Crystal  Symmetry  System  Theory  Remark  Result  measured
LaSeCl  Pnma  (100) surface, 11.3 Å film  HISS  -  calculated energy band gap 2.4 eV  -
SnGeO3  R-3, rhombohedral  -  HISS  doubtful: differences from other cells or methods may come from unequal k-meshes, smearings or other settings  harmonic mean of the directional hole effective masses 0.468 m_e  -
NiAs-type CoSb  -  (11-20) face, film 7.6 angstroms in thickness  PBEsol  -  average DOS within approximately ±0.4 eV of the Fermi level 1.238 states/eV per atom  -
BaGa2Ge2  P-3m1  -  LDA  -  average DOS within approximately ±0.2 eV of the Fermi level 0.231 states/eV per atom  -
TaMo2ReSe8  Pmm2  -  HSE06+D3(BJ)  -  calculated energy band gap 0.0 eV  -
La2InGe  Amm2  (010) surface, 13.9 Å film  r2SCAN+SOC  -  average DOS within approximately ±0.2 eV of the Fermi level 0.973 states/eV per atom  -
cristobalite-type GeO2  P41212, tetragonal  -  HISS  -  calculated largest spacing between adjacent energy levels near the Fermi level 6.575 eV; calculated energy gap between occupied and unoccupied states 6.575 eV  GeO2 (rutile, P42/mnm): band gap = 4.6 eV (single crystal, spectroscopic ellipsometry)
CSi2Ge  Pmn21, orthorhombic  -  GFN1-xTB (tight binding)  -  mean atomic volume 17 A^3/atom  -